First-principles data

Formula	Symmetry	Case	Theory	Remark	Result	experiment
Sb2Te3	Pmm2, No. 25	-	r2SCAN+D4	-	density 6.70 g/cc; formation energy with respect to competing phases 156 meV atom⁻¹; Fermi-level density of states 0.43 per eV per atom	Sb2Te3 (R-3m): density = 6.44 g/cm³ (298 K)
antiperovskite Mg3PN	-	-	G0W0 with the Wannier-Mott model (from r2SCAN)	-	energy of the lowest-lying direct excitonic state at the G₀W₀+BSE level 2.82 eV	-
LuIr3Te6	R-3	-	r2SCAN+D4	-	V/N 25.8 Å³ per atom	-
Li2NiN	P6/mmm, No. 191	-	the RPA on formation and cohesion (on PBE's orbitals)	-	compound formation energy from RPA total energies -0.30 eV/atom; atomisation energy per atom within the random phase approximation (RPA) 3.23 eV/atom	-
KAlSiO4	P31c, No. 159	-	DFT-HSE06	-	calculated smallest direct gap 6.34 eV	-
KMgN	P4/nmm	-	r2SCAN+rVV10	-	magnetic moment 0.00 μ_B/atom	-
K2ReBr2Cl4	I4/mmm, No. 139	-	PBE with spin-orbit coupling in second variation	-	m_orb of the most magnetic atom (PBE) -0.138 Bohr magnetons	-
Ca2EuO3	P-3m1	-	DFT-r2SCAN	-	V/N 14.6 Å³ per atom	-
BaZn(CO3)2	R-3m, No. 166	-	DFT-r2SCAN	-	formation enthalpy -1.98 eV/atom	-
VReBr6	Pnnm, No. 58	-	r2SCAN+U+rVV10	-	calculated smallest direct gap 1.22 eV	-
MnPtO4	I4_1md, No. 109	element: Mn	PBEsol+U+V (U and V by linear response)	-	highest PBEsol+U+V on-site magnetic moment 2.72 Bohr magnetons	-
2H-LiNbSe2	P63/mmc	-	DFT-HSE06	-	calculated smallest direct gap 1.73 eV	-
PbCdOCl2	C2/m, No. 12	-	DFT-HSE06	-	formation enthalpy -1.21 eV/atom	-
IrC2O2Cl3	C2/m, No. 12	-	r2SCAN+D4	-	V/N 19.5 Å³ per atom	-
Ba2CaWO6	Fm-3m, No. 225	-	DFT-PBE	-	V/N 15.2 Å³ per atom	Ba2CaWO6 (I4/m): volume = 14.76 Å³/atom (diffraction)
Co2Be	I4/mcm	double counting: fixed, kelvin: 600	PBEsol+DMFT at 600 K with a fixed double counting	-	magnetic-ion character at the poorer band edge in DMFT, set to 0 if gapless or if a wide band determines the gap 0.0 %	-
vacancy-ordered double perovskite Cs2PdBr6	Fm-3m, No. 225	-	an optimally tuned hybrid (PBE-based, with a spin-orbit correction)	-	calculated optimally tuned hybrid-functional separation between the lowest direct gap and the fundamental gap 0.12 eV	-
TiAsSe	Immm, No. 71	-	r2SCAN+rVV10	-	formation enthalpy -1.02 eV/atom	-
CaAc2GeO6	R-3, No. 148	-	DFT-HSE06	-	magnetic moment 0.00 μ_B/atom	-
BaSrTaMoO6	P4/nmm, No. 129	-	DFT-r2SCAN	-	density 7.38 g/cc; formation energy with respect to competing phases 11 meV atom⁻¹; atomisation energy per atom 6.42 eV/atom	-
Na4Pt4CdSn	C2, No. 5	-	DFT-r2SCAN	-	V/N 22.0 Å³ per atom	-
CaB2O4	C2, No. 5	-	DFT-r2SCAN	-	calculated energy gap 7.07 eV	-
Sr2LaFe3O9	P-3m1, No. 164	-	r2SCAN+U	-	density 5.96 g/cc; formation energy with respect to competing phases 2 meV atom⁻¹	-
KBaMn2Bi3	I4/mmm, No. 139	-	DFT-r2SCAN	-	V/N 32.4 Å³ per atom	-
MgHf5OsRh4	R3m, No. 160	-	DFT-PBE	-	density 13.06 g/cc; formation energy with respect to competing phases 74 meV atom⁻¹; atomisation energy per atom 6.58 eV/atom; Fermi-level density of states 0.73 per eV per atom	-
KLaTe2	R-3m	-	HSEsol	-	calculated energy gap 2.13 eV	-
Li3BiO4	C2/m, No. 12	-	DFT-HSE06	-	calculated energy gap 2.89 eV	-
LiAuAl2	Fm-3m	-	DFT-r2SCAN	-	density 7.19 g/cc; atomisation energy per atom 3.43 eV/atom; Fermi-level density of states 0.17 per eV per atom	-
tetragonal Mg2CoH5	-	-	G0W0 with the Bethe-Salpeter equation (from r2SCAN)	estimated for the indirect exciton, with the direct one at 2.13 eV	calculated E_g^opt (G0W0+BSE) 0.85 eV	band gap = 2.0 eV (empty Mg p-states to valence band edge, X-ray absorption and emission)
trirutile-type Li2MoF6	-	-	DFT-r2SCAN	-	V/N 11.0 Å³ per atom	volume = 11.21 Å³/atom (diffraction)
RhGe	Pnma	-	DFT-r2SCAN	-	formation enthalpy -0.56 eV/atom	formation enthalpy = -110 kJ/mol (by direct synthesis calorimetry)
WNiB	Pnma	-	DFT-r2SCAN	-	elastic shear modulus 176.6 GPa; tensile modulus 451 GPa	-